* tristrontium silicate in No. 130, (101) surface plane: r²SCAN+rVV10 γ$_{surf}$ 1.21 J m⁻²
* RbWF6 in R-3: r2SCAN bulk modulus B$_0$ 17 GPa
* Ti3H in P-3m1: r2SCAN D$_{calc}$ 4.42 g cm⁻³, formation energy with respect to competing phases 60 meV/atom, atomization energy per atom 4.25 eV atom⁻¹, density of states at the Fermi energy 0.78 per eV per atom
* β-BaZn$_2$P$_2$: r2SCAN total magnetic moment per atom 0.00 Bohr magnetons per atom
* Y2Si2O7 in P21/m: HSE06 calculated minimum direct energy gap 7.18 eV, calculated energy gap including spin-orbit interaction 7.07 eV
* CuAl in No. 51: r2SCAN V/N 13.0 Å³ per atom; vs experiment: CuAl (C2/m): volume 14.03 Å³/atom (diffraction)
* Tl3PaF8 in I4/mcm: PBE0 V/N 19.7 Å³ per atom
* Y3Nb2CTe3 in P4/mmm: r²SCAN+rVV10 heat of formation -0.91 eV atom⁻¹